## cubic AsCs2F6Rb (space group #225)
DFT-r2SCAN results
optical transition energy (median): 12.34 eV

## tetragonal Cl2CoO2Sr2 (space group #139)
r2SCAN+rVV10 results
near-Fermi-level density of states (DOS, window half-width ≈ 0.2 eV): 0.084 states/eV per atom
spin polarization P close to the Fermi level: -31.42 %
max. atomic spin moment m_s: 2.518 Bohr magnetons

## B19 AuTi martensite, +0.75% uniaxial strain parallel to [010]
DFT-PBEsol results
near-Fermi-level density of states (DOS, window half-width ≈ 0.2 eV): 0.976 states/eV per atom
mean Fermi speed: 3.100 10⁵ m/s
spin polarization P close to the Fermi level: 8.54 %
max. atomic spin moment m_s: 0.432 Bohr magnetons
elastic strain energy: 0.244 meV atom⁻¹
uniaxial stress (+ tensile, − compressive): 0.653 GPa
expt.: unstrained AuTi (orthorhombic Pmma): ordered moment = 0.15 μB (for Ti, neutron diffraction)

## orthorhombic AgAl3Y4 (space group #25)
BEEF-vdW results
formation enthalpy: -0.37 eV/atom

## Nb2V2C3 (space group C2/m)
MACE-MPA-0 (machine-learned potential) results
G_VRH: 136.2 GPa
Young's modulus (Voigt–Reuss–Hill average): 345.4 GPa
Poisson's ratio (Hill): 0.268
longitudinal sound velocity v_l (polycrystalline): 8.000 km/s
polycrystalline transverse sound velocity: 4.504 km/s
Debye temperature from elastic wave velocities: 662.1 K

## rhombohedral Be3Mg4S6Se (space group #160)
PET-OMat-S (machine-learned potential) results
formation enthalpy: -1.15 eV/atom

## Pb3CdTe4 (space group R-3m), -1.2% biaxial strain in the (0001) plane
DFT-HSE06 results
effective mass of electrons: 0.18 mₑ

## orthorhombic ordered Ga0.5In0.5P0.625As0.375 (space group #25)
PET-OMat-S (machine-learned potential) results
remark: without LO-TO splitting
maximum zone-center phonon frequency (no LO-TO splitting): 330 cm^-1

## monoclinic Cu7Pd3 (space group #12), +2.4% uniaxial strain parallel to [001]
MEAM (force field) results
cell volume per atom: 12.2 Å^3/atom

## hexagonal Na2S4TaV (space group #187)
DFT-r2SCAN results
remark: doubtful: the cell isn't fully relaxed
strong-absorption onset (α = 10 μm⁻¹): 1.365 eV
589 nm reflectivity: 31.91 %
n(589 nm): 2.533
extinction coefficient at 589 nm: 1.549
n(193 nm): 2.061
extinction coefficient at 193 nm: 1.571

## monoclinic Fe4Ni5Pt (space group #12)
SevenNet-0 (machine-learned potential) results
remark: without LO-TO splitting
maximum zone-center phonon frequency (no LO-TO splitting): 260 cm^-1

## Zr6CSn (space group R-3)
DFT-HSE06 results
calculated band-gap energy: 0.00 eV

## NiAs-type barium monoxide (space group #194), ε_biax = -1.6% in the (11-20) plane
DFT-HSE06 results
cell volume per atom: 20.1 Å^3/atom

## rhombohedral Cr7Ti6 (space group #166)
DFT-r2SCAN results
near-Fermi-level density of states (DOS, window half-width ≈ 0.4 eV): 0.957 states/eV per atom

## rhombohedral calcium hexafluorotitanate (space group #148)
SevenNet-l3i5 (machine-learned potential) results
cell volume per atom: 18.0 Å^3/atom
expt.: CaTiF6 (R-3m): volume = 16.99 Å³/atom (diffraction)

## indium vanadate-V, ε_biax = +1% in the (100) plane
HLE17 results
hole effective mass (harmonic mean over directions): 1.397 mₑ

## orthorhombic F2MnNiO2 (space group #65)
r2SCAN+rVV10 results
remark: not the ground state
cell volume per atom: 10.3 Å^3/atom

## hexagonal GeO6PbTe (space group #188)
DFT (LDA) results
effective mass of electrons: 0.39 mₑ

## tetragonal CrO2S3Sb2 (space group #139), ferromagnetically ordered
DFT-PBEsol results
cell parameter a: 3.592 Å
cell parameter along the c axis: 19.32 Å
density: 5.644 g/cm³
mean NN distance: 2.284 Å

## rhombohedral GeSb2Se2Te2 (space group #166), under 1 GPa pressure
DFT-PBEsol results
near-Fermi-level density of states (DOS, window half-width ≈ 0.2 eV): 0.433 states/eV per atom

## tetragonal AgCu3Pd5 (space group #119)
vdW-DF2 results
remark: doubtful
near-Fermi-level density of states (DOS, window half-width ≈ 0.2 eV): 1.222 states/eV per atom

## tetragonal In4IrSc5 (space group #123), +1% (001) biaxial strain, out-of-plane dimension fixed
WC results
near-Fermi-level density of states (DOS, window half-width ≈ 0.2 eV): 0.835 states/eV per atom

## rhombohedral CuSSbSi (space group #160)
DFT-PBEsol results
extinction coefficient at 193 nm: 2.168

## tetragonal AuPdTi (space group #107)
DFT-r2SCAN results
calculated band-gap energy: 0.00 eV